Q: What does r2SCAN give for a neutral Li monovacancy (V_Li) in rhombohedral LN (R3c, no. 161) (cell size N_atoms = 40)?
A: The calculated widest gap near the Fermi level is 3.632 eV and the calculated gap between filled and empty levels is 0.000 eV.
Experiment gives undoped LiNbO3 (R3c) an optical gap of 3.8 eV (single crystal, approximate, absorption edge at 330 nm).

Task: estimate the HSE06@PBE result for MgZnO2 (Cm).
Answer: calculated widest gap near the Fermi level 3.484 eV and calculated gap between filled and empty levels 3.484 eV
When Mg0.5Zn0.5O (alloy) is measured, the band gap is 4.5 eV (film, metastable solid solution).

Task: estimate the HSE06@PBE result for Pb-site Sn (Sn_Pb) in Cs2PbO3 (Cmc21, no. 36) (1-in-6 replacement).
Answer: calculated widest gap near the Fermi level 3.108 eV and calculated gap between filled and empty levels 3.108 eV

Q: What does r2SCAN give for monoclinic ZrO2 (P21/c)?
A: The calculated widest gap near the Fermi level is 4.160 eV and the calculated gap between filled and empty levels is 4.160 eV.
When it is measured, the band gap is 5.5 eV.